Computed values

ZrHfO4 (space group P-4m2), (001) biaxial strain, ε = -1%
functional: WC
calculated direct band gap: 4.355 eV

KAgO (space group I4/mmm), [110], [001] shear strain component = +1.5%
functional: DFT-r2SCAN
calculated direct band gap: 2.006 eV

In7AlP6Sb2 (space group Pm)
functional: DFT-HSE06
calculated direct band gap: 0.381 eV

scandium tantalate (space group Cmc21)
functional: DFT-r2SCAN
calculated direct band gap: 3.934 eV

Na3Li3Bi2 (space group P3m1), using the Na3Li3Sb2 cell parameters
functional: HSE06@PBE
calculated direct band gap: 0.756 eV

tin(IV) sulfide, two-dimensional crystal, uniaxially strained by +0.8% along a shortest lattice vector
functional: PW91
calculated direct band gap: 1.777 eV

Cd2SeTe (space group P3m1)
functional: B3LYP
calculated direct band gap: 1.297 eV

WZrS3Se (space group P3m1)
functional: GFN1-xTB (tight binding)
remark: doubtful: it relaxed to a cell whose proportions differ from the given one's by over 8%
calculated direct band gap: 0.363 eV

lithium indium oxide (space group I41/amd), P = 5 GPa
functional: DFT-PBEsol
calculated direct band gap: 2.757 eV

spinel cadmium thioaluminate (space group Fd-3m)
functional: HSE06@PBE
calculated direct band gap: 3.518 eV
lab value: CdAl2S4 (I-4): band gap 3.82 eV (single crystal, 295 K, transmittance and reflectance)

rosiaite (lead metaantimonate), P = 1.5 GPa
functional: HSE06@PBE
calculated direct band gap: 3.502 eV

ScGaO3 (space group R3c)
functional: DFT-HSE06
calculated direct band gap: 5.709 eV